DFT results

C24H14N2 (No. 4) by r²SCAN+rVV10 => hole mass (at 14° from [101]) 11 m_e, hole mass (along b) 12 m_e, hole mass (at 9° from [10−1]) 24 m_e
barium sulphate (No. 141) by r²SCAN => hole mass (in the ab plane) 2.8 m_e, hole mass (along c) 2.6 m_e
La5SrF17 (No. 8) by r²SCAN => hole mass (at 2° from c) 1.7 m_e, hole mass (along b) 14 m_e, hole mass (at 2° from the normal to the bc plane) 17 m_e
Cs3TiBr6 (C2/c) by r²SCAN+U+rVV10 => hole mass (along b) 13 m_e, hole mass (at 11° from [10−1]) 15 m_e, hole mass (at 8° from [101]) 32 m_e
copper(II) diselenite (No. 15) by r²SCAN+rVV10 => hole mass (at 3° from c) 2.9 m_e, hole mass (at 3° from the normal to the bc plane) 5.7 m_e, hole mass (along b) 7.6 m_e
CsRb2YCl6 (P21/c) by r²SCAN+rVV10 => hole mass (at 7° from the normal to the ab plane) 4.6 m_e, hole mass (along b) 20 m_e, hole mass (at 7° from a) 21 m_e
IrCdNa2Cl8 (No. 10) by r²SCAN+rVV10 => hole mass (at 11° from [101]) 3.3 m_e, hole mass (at 8° from [10−1]) 4.4 m_e, hole mass (along b) 5.6 m_e
C13H15ClN2O4 (No. 2) by r²SCAN+rVV10 => hole mass (at 8° from [101]) 2.1 m_e, hole mass (along [10−1]) 8.6 m_e
BaGeB2Se6 (P1) by r²SCAN => hole mass (at 20° from [111]) 0.61 m_e, hole mass (at 17° from [1−11]) 2.1 m_e, hole mass (at 20° from [10−1]) 5.2 m_e
WSe2 (P-6m2) by r²SCAN+rVV10 => hole mass (in the ab plane) 0.87 m_e, hole mass (along c) 1.7 m_e [experiment: WSe2 (1H monolayer, P63/mmc): hole mass = 0.42 m_e (monolayer, doped, scanning SET compressibility); WSe2 (single layer, P63/mmc): hole mass = 0.54 m_e (monolayer, film, ARPES)]
NiBa4O6 (No. 167) by r²SCAN+U => hole mass (in the ab plane) 2.9 m_e, hole mass (along c) 0.97 m_e
PaCa2Rb3S6 (No. 12) by r²SCAN+rVV10 => hole mass (at 6° from a) 2.7 m_e, hole mass (along b) 3.0 m_e, hole mass (at 6° from the normal to the ab plane) 7.0 m_e